Calculated properties

ordered W0.25Mo0.75N (P-6m2, No. 187) by MACE-MPA-0 (machine-learned potential) -> formation energy per atom -0.37 eV per atom
sodium osmium selenide (Na2OsSe4) (P-62m, No. 189) by DFT (PBE) -> formation energy per atom -0.34 eV per atom
Li-Mg-Sn compound LiMgSn (P6_3/mmc, No. 194), in the LiHgSn lattice by DFT (PBE) -> calculated electronic band gap 0.00 eV
PbCo2CO (Fmmm) by DFT (PBEsol) -> DOS within ~0.2 eV of EF 0.505 states/eV per atom, spin polarization near the Fermi level -0.45 %, largest on-site spin moment 0.056 Bohr magnetons
chromium diselenide (P6_3/mmc, No. 194), under biaxial strain of -2% in the (0001) plane by r2SCAN+rVV10 -> strain energy per atom 10.69 meV/atom, direction-averaged in-plane stress σip (positive for tension) -4.611 GPa
SrAl2HfO6 (R32) by DFT (r2SCAN) -> cell volume per atom 10.2 Å3/atom
Sn2SO, sheet, -1% biaxial strain in its plane by DFT (PBEsol) -> average distance from each atom to its closest neighbor 2.262 angstrom, vertical distance between the top and bottom atoms 2.796 angstrom, minimum first-shell distance around S 2.567 angstrom, longest S bond length in the first coordination shell 2.614 angstrom
SSeTi, two-dimensional (2D) nanosheet, uniaxial strain εyy = +2.4%, y in-plane and ⊥ shortest lattice vector by DFT (r2SCAN) -> lattice parameter a 3.472 angstrom, cell length b 6.191 angstrom, average distance from each atom to its closest neighbor 2.464 angstrom, vertical distance between the top and bottom atoms 3.067 angstrom, minimum first-shell distance around Se 2.571 angstrom, longest Se bond length in the first coordination shell 2.581 angstrom
iodine(III) fluoride (Cmc2_1, No. 36), [001], [010] shear strain component = +1.5% by HSE06@PBE -> calculated electronic band gap 3.21 eV
ordered AlAs0.5Sb0.5 (P-4m2, No. 115) by DFT (PBE) -> min. optical phonon freq. at Γ (imag. as negative) 78.41 cm⁻¹
ordered AlAs0.75Sb0.25 (Cm, No. 8), under biaxial strain of +1.5% in the (010) plane by DFT (PBEsol) (remark: without LO-TO splitting) -> highest phonon wavenumber at q = 0 (without LO–TO splitting) 350 cm⁻¹
BaB6 (Pm-3m) by DFT (PBEsol) -> cell volume per atom 11.0 Å3/atom [measured: volume = 11.11 Å³/atom (diffraction)]
ordered InP0.6Sb0.4 (Cm, No. 8), under biaxial strain of +3.6% in the (001) plane by DFT (PBEsol) -> longest P bond length in the first coordination shell 2.642 angstrom, ε⊥ (normal to the (001) plane) -3.384 %
ordered Ba0.5Sr0.5ZrO3 (Imm2, No. 44), under biaxial strain of -3% in the (010) plane by rigid-ion Morse (force field) -> cell volume per atom 13.8 Å3/atom
niobium(IV) selenide, two-dimensional (2D) nanosheet, biaxially strained in plane by -0.5% by DFT (r2SCAN) -> min. optical phonon freq. at Γ (imag. as negative) 130.5 cm⁻¹
ordered In0.2Al0.8As0.2Sb0.8 (R3m, No. 160) by MACE-MPA-0 (machine-learned potential) -> GH 22.76 GPa, Hill-averaged Young's modulus 59.30 GPa, elastic stiffness constant C11 83.93 GPa, elastic stiffness constant C12 33.25 GPa, elastic stiffness constant C13 30.59 GPa, elastic stiffness constant C33 94.15 GPa
GeNiPtSi (P4mm, No. 99) by SevenNet-0 (machine-learned potential) -> formation energy per atom -0.38 eV per atom
GaAl4P5 (Imm2) by DFT (PBE) (remark: doubtful) -> CBM effective mass 0.34 m_0
cubic double perovskite Ba2CaMoO6 by HSE06@PBE -> calculated direct band gap 3.928 eV
ordered Zn0.25Cd0.75Te (P-43m, No. 215) by WC -> cell volume per atom 32.9 Å3/atom
half-Heusler LiMgBi (F-43m) by DFT (r2SCAN) -> VRH Poisson's ratio 0.208, vL (polycrystal) 3.663 km/s, aggregate shear-wave velocity VS 2.224 km/s, elastic Debye temperature θD 246.8 K
ordered PdPtSe0.5S0.5Te (P3m1, No. 156), in the Pd2Ni2SeSTe2 lattice by revTPSS -> DOS within ~0.2 eV of EF 0.482 states/eV per atom
GaBP2 (R3m), -4.5% biaxial strain in the (0001) plane by PBEsol+D3 -> strain energy per atom 45.34 meV/atom, direction-averaged in-plane stress σip (positive for tension) -9.501 GPa
Se2Ta3Te6W (P3m1, No. 156) by DFT-LDA (remark: doubtful) -> DOS within ~0.4 eV of EF 0.614 states/eV per atom
Au-Cu-Sn compound Au5CuSn6 (P-3m1, No. 164), under biaxial strain of -0.8% in the (0001) plane by SevenNet-l3i5 (machine-learned potential) -> strain energy per atom 0.660 meV/atom, direction-averaged in-plane stress σip (positive for tension) -0.564 GPa
ordered Zr0.5Ti0.5Se2 (P2/m, No. 10), under biaxial strain of +1.5% in the (100) plane by r2SCAN+D3(BJ) -> cell volume per atom 24.2 Å3/atom [measured: unstrained Zr0.5Ti0.5Se2 (P2/m): volume = 23.13 Å³/atom (diffraction)]
Sn5CdO6 (Pmm2) by PBE+D3(BJ) -> lattice parameter a 3.855 angstrom, cell length b 11.40 angstrom, lattice parameter c 4.671 angstrom, D_calc 6.486 g/cm^3, average distance from each atom to its closest neighbor 2.194 angstrom, minimum first-shell distance around Cd 2.246 angstrom
ordered SnPtS3.5Se0.5 (Cm, No. 8) by DFT (PBE) -> directional harmonic mean hole mass ⟨1/mh*⟩⁻¹ 0.754 m_0
SrFeCO2 (P4/mmm), spins alternating (001) planes by MS2 -> magnetic moment per atom 0.00 Bohr magnetons per atom
lutetium gallium oxide (LuGaO3) (R3c, No. 161) by DFT-LDA -> formation energy per atom -3.05 eV per atom
ordered In0.5Ga0.5S, two-dimensional (2D) nanosheet, biaxially strained in plane by +2% by DFT (PBE) (remark: without LO-TO splitting) -> highest phonon wavenumber at q = 0 (without LO–TO splitting) 305 cm⁻¹
ordered Sn0.5Ge0.5Te (R-3m, No. 166) by DFT (PBEsol) -> D_calc 6.577 g/cm^3, average distance from each atom to its closest neighbor 3.007 angstrom, lattice parameter a 4.297 angstrom, lattice parameter c 21.15 angstrom, average nearest-neighbor distance at the 6-coordinate Te site 3.045 angstrom